Calculated properties

NbW6Mo [P4/mmm]
functional: SevenNet-l3i5 (machine-learned potential)
mean atomic volume: 16.4 Å³ per atom

VMnFeMg [P4/nmm]
functional: DFT (PBEsol)
remark: doubtful
mean atomic volume: 12.8 Å³ per atom

Sc3Mn2IrSnGe2 [Amm2], +1.5% strain applied along the [010] axis
functional: MACE-MPA-0 (machine-learned potential)
mean atomic volume: 17.8 Å³ per atom

SrRh6Sn3Bi [P-6m2]
functional: PET-OMAD-S (machine-learned potential)
mean atomic volume: 18.5 Å³ per atom

CaAu4In2 [I4/mmm], -2% isotropic strain within the (100) plane
functional: r2SCAN meta-GGA
mean atomic volume: 20.4 Å³ per atom

C4H6N2S2Pb [Pmmn]
functional: r2SCAN+rVV10+SOC
mean atomic volume: 13.9 Å³ per atom

ScIn2Al2N5 [R3m], 10% unlike-species pairs, R3m ordering
functional: r2SCAN meta-GGA
mean atomic volume: 13.3 Å³ per atom

Ba2Cu2PAs [P-6m2]
functional: PET-OMAD-S (machine-learned potential)
mean atomic volume: 23.5 Å³ per atom

Hf4TeSe3 [Cc], Cc order with 50% unlike pairs
functional: PET-MAD-S 1.6 (machine-learned potential)
mean atomic volume: 20.4 Å³ per atom

B1 cadmium(II) oxide
functional: MS2
mean atomic volume: 12.9 Å³ per atom
experiment: volume 12.94 Å³/atom (diffraction)

FeCo4Pt [P6/mmm]
functional: EAM (force field)
mean atomic volume: 11.6 Å³ per atom

Hg4SeS [R-3m]
functional: DFT (PBEsol)
mean atomic volume: 23.0 Å³ per atom

C16H10HgN4S4 [C2], -0.8% isotropic strain within the (001) plane
functional: rVV10
mean atomic volume: 12.1 Å³ per atom
experiment: unstrained C16H10HgN4S4 (C2): volume 12.51 Å³/atom (105 K, diffraction)

IrNiCu3Al5 [P4mm]
functional: DFT (PBEsol)
mean atomic volume: 12.7 Å³ per atom

KUCuS3 [Cmcm]
functional: DFT-LDA
mean atomic volume: 21.6 Å³ per atom
experiment: volume 23.66 Å³/atom (293 K, diffraction)

Ag3TaSSe3 [R3m]
functional: HSE06 hybrid DFT
mean atomic volume: 30.6 Å³ per atom

YScS [P4/nmm]
functional: r2SCAN meta-GGA
mean atomic volume: 20.1 Å³ per atom

AlAsO4 [C2221]
functional: DFT-LDA
mean atomic volume: 14.2 Å³ per atom
experiment: AlAsO4 (P3121): volume 13.68 Å³/atom (diffraction)

Ta2Mn3Al [P4/mmm], -3.6% isotropic strain within the (110) plane
functional: MACE-MPA-0 (machine-learned potential)
mean atomic volume: 13.2 Å³ per atom

Ga2Te5 (digallium pentatelluride) [I4/m], +2% strain applied along the [100] axis
functional: HSE06 hybrid DFT
mean atomic volume: 33.2 Å³ per atom

CrRuFe2 [P4/mmm], +0.8% uniaxial strain along [110]
functional: BEEF-vdW
remark: doubtful
mean atomic volume: 12.4 Å³ per atom

Y3NiLiCuAl3 [P-62c], +2.4% isotropic strain within the (0001) plane
functional: r2SCAN meta-GGA
mean atomic volume: 19.6 Å³ per atom

ScBi2O4Cl [P4/mmm]
functional: DFT (PBEsol)
mean atomic volume: 15.4 Å³ per atom

RbN3 (rubidium azide) [R-3m]
functional: rMS-RPBEl
mean atomic volume: 26.8 Å³ per atom